SmBi2O4Br (P4/mmm): theory against experiment

### Lattice constant c
| source | value | notes |
|---|---|---|
| PBEsol | 9.162 Å | calculated |
| expt. | 9.194 Å | diffraction |

### Lattice constant a
| source | value | notes |
|---|---|---|
| PBEsol | 3.891 Å | calculated |
| expt. | 3.908 Å | diffraction |

### Volume
| source | value | notes |
|---|---|---|
| r2SCAN | 17.87 Å³/atom | calculated |
| HSE06 | 17.76 Å³/atom | calculated |
| MACE-MPA-0 (machine-learned potential) | 18.31 Å³/atom | calculated |
| HSEsol | 17.15 Å³/atom | calculated |
| PBEsol | 17.34 Å³/atom | calculated |
| r2SCAN+D4 | 17.63 Å³/atom | calculated |
| r2SCAN+rVV10 | 17.59 Å³/atom | calculated |
| expt. | 17.56 Å³/atom | diffraction |